DFT results

We ran DFT-LDA on La2CdS4 (Fd-3m) (at 1.5 GPa) and found that its V/N is 26.7 Å^3/atom. In the lab, GeRh (Pnma) shows a volume of 15.01 Å³/atom (diffraction). We ran PET-OMat-S (machine-learned potential) on GeRh (Pm-3m) and found that its V/N is 14.6 Å^3/atom.